Computed values

Task: estimate the r2SCAN result for CaSnO3 (R-3) (-2% uniaxial strain along [11-20]).
Answer: energy relative to the unstrained cell 2.811 meV/atom and uniaxial stress, positive in tension -3.287 GPa

Task: estimate the PET-OMAD-S (machine-learned potential) result for tetragonal Ag2BeSiTe4 (I-42m, no. 121).
Answer: elastic constant C44 22.09 GPa, Poisson's ratio (Hill average) 0.349, longitudinal speed of sound in a polycrystal 3.573 km/s, transverse speed of sound in a polycrystal 1.718 km/s and elastic Debye temperature 190.5 K

Q: What does PBEsol give for ScZr2Mg (I-4m2) (remark: without LO-TO splitting)?
A: The highest zone-center phonon is 260 cm⁻¹.

Q: What does HSE06 give for tetragonal At2Cl2Cs2Pb (I4/mmm, no. 139) (at 6 GPa)?
A: The lowest optical phonon at the zone centre (negative if imaginary) is 22.73 cm⁻¹.

Q: What does HISS+SOC give for monoclinic Ge5SSeTe3 (Cm, no. 8) (+1% biaxial strain in the (001) plane)?
A: The computed band gap is 0.53 eV.

Task: estimate the HISS result for trigonal titanium niobium carbide TiNb3C2 (P3m1, no. 156).
Answer: density of states within about 0.2 eV of the Fermi level 0.469 states/eV per atom

Task: estimate the DD-r2SCANH result for BaSe (P63/mmc).
Answer: computed band gap 3.05 eV
Experimentally, BaSe (Fm-3m) has a band gap of 3.58 eV.

Task: estimate the PBEsol result for trigonal Cs3MoNaO8W (P3m1, no. 156) (-0.5% biaxial strain in the (0001) plane).
Answer: energy relative to the unstrained cell 0.196 meV/atom and mean in-plane stress, positive in tension -0.314 GPa

Task: estimate the HSE03 result for Na3GaI4 (I4/mmm).
Answer: computed band gap 2.52 eV

Task: estimate the G0W0+BSE result for rhombohedral CCuN (R3m, no. 160) (on the lattice of AgCN).
Answer: binding energy of the lowest direct exciton 1.478 eV, energy of the lowest bright exciton 3.501 eV and refractive index at 589 nm with excitons 1.934
When unstrained CCuN (phase not stated) is measured, the refractive index is 2.07 (at 589 nm, greatest principal value).

Task: estimate the r2SCAN result for Au2ZnIn2Se4S (Cm) (remark: doubtful: this method may have relaxed the cell to another structure than the given one).
Answer: shear modulus (Hill average) 13.31 GPa and Young's modulus (Hill average) 36.33 GPa

Task: estimate the PET-OMAD-S+D3(BJ) (machine-learned potential) result for Al2BAs3 (I-4m2) (+1.5% biaxial strain in the (001) plane).
Answer: mean lattice thermal conductivity at 300 K 36.99 W/(m K), lattice thermal conductivity across the c axis at 300 K 43.52 W/(m K) and mean lattice thermal conductivity at 300 K with a single isotope of each element 37.30 W/(m K)

Task: estimate the LDA result for hexagonal ordered GaTe0.5S0.5 (P63mc, no. 186) (at 3 GPa).
Answer: volume 23.0 Å³ per atom

Q: What does rVV10 give for trigonal hafnium ruthenium iodide HfRuI6 (P-31m, no. 162)?
A: The lowest optical phonon at the zone centre (negative if imaginary) is -48.84 cm⁻¹.

Task: estimate the PBEsol result for tetragonal calcium mercury fluoride CaHgF4 (P4/mmm, no. 123).
Answer: bulk modulus 95 GPa

Task: estimate the SevenNet-l3i5 (machine-learned potential) result for tetragonal intermetallic HfZrInGa (P4mm, no. 99) (remark: doubtful: it relaxed to a cell whose proportions differ from the given one's by over 8%).
Answer: shear modulus (Hill average) 20.64 GPa, Young's modulus (Hill average) 57.67 GPa, elastic constant C11 113.7 GPa, elastic constant C12 88.87 GPa, elastic constant C13 83.77 GPa and elastic constant C33 105.7 GPa

Task: estimate the rVV10 result for 1T-S2Sn (remark: doubtful: two programs disagree under rVV10).
Answer: mean lattice thermal conductivity at 300 K 7.760 W/(m K), lattice thermal conductivity along the c axis at 300 K 2.166 W/(m K) and mean lattice thermal conductivity at 300 K with a single isotope of each element 7.886 W/(m K)
Experimentally, S2Sn (P-3m1) has a thermal conductivity of 3.45 W/(m K) (nanostructure, 16 nm, in the basal plane, 295 K, microfabricated thermoelectric measurement platform).

Task: estimate the r2SCAN result for monoclinic AsGe2Hg2N3 (C2, no. 5).
Answer: computed band gap 0.00 eV

Q: What does r2SCAN+rVV10 give for trigonal Se2TaTe2W (P3m1, no. 156)?
A: The lowest optical phonon at the zone centre (negative if imaginary) is 19.19 cm⁻¹.

Task: estimate the HSE06 result for trigonal rubidium yttrium tin bromide RbYSnBr6 (P312, no. 149) (on the lattice of RbScSnBr6).
Answer: computed band gap 4.31 eV

Task: estimate the PBEsol+DMFT result for YZr2Pt2Rh (I4mm).
Answer: largest lasting moment of a d shell in the paramagnet 0.079 μB, largest instantaneous moment of a d shell 1.234 μB and mass enhancement of the quasiparticles 1.017

Q: What does r2SCAN give for VCrNi8 (P4/m)?
A: The density of states within about 0.4 eV of the Fermi level is 1.288 states/eV per atom, the highest zone-centre vibration of the computed cell is 283.4 cm⁻¹ and the energy of mixing from VNi4 and CrNi4 in the I4/m structure is -2.093 meV/atom.

Task: estimate the HISS result for monoclinic AgGaHg2S2Se2 (Cm, no. 8) (on the lattice of AgHg2InSe2S2).
Answer: computed smallest direct gap 0.975 eV

Q: What does PBEsol give for tetragonal intermetallic SrAu2MgSn (I-4m2, no. 119)?
A: The computed band gap is 0.00 eV.